Computed values

With r2SCAN, we obtain for Ga3ZnLa3Ge2 (P-62m, no. 189) a La 5d contribution to N(EF) in states per eV per La atom of 0.44, a La 4f contribution to N(EF) in states per eV per La atom of 0.042, a Zn 3d contribution to N(EF) in states per eV per Zn atom of 0.015, a Ga 4s contribution to N(EF) in states per eV per Ga atom of 0.024, a Ga 4p contribution to N(EF) in states per eV per Ga atom of 0.16 and a Ge 4s contribution to N(EF) in states per eV per Ge atom of 0.004.
In the lab, C5H10ClN3 (P212121) shows a volume of 9.40 Å³/atom (100 K, diffraction). With r²SCAN+rVV10, we obtain for C5H10ClN3 (P212121, no. 19) a volume per atom of 9.1 Å³ per atom.
Calculations on La2GeO4Se (Pbcm, no. 57) with HSE06 yield a calculated Eg^dir of 3.38 eV and a bandgap calculated with spin–orbit coupling (SOC) of 3.36 eV.
Calculations on InS (P63/mmc) with r²SCAN+rVV10 yield a S NQCC (absolute value) of 7.40 MHz and a frequency of the uppermost S NQR line of 3.70 MHz.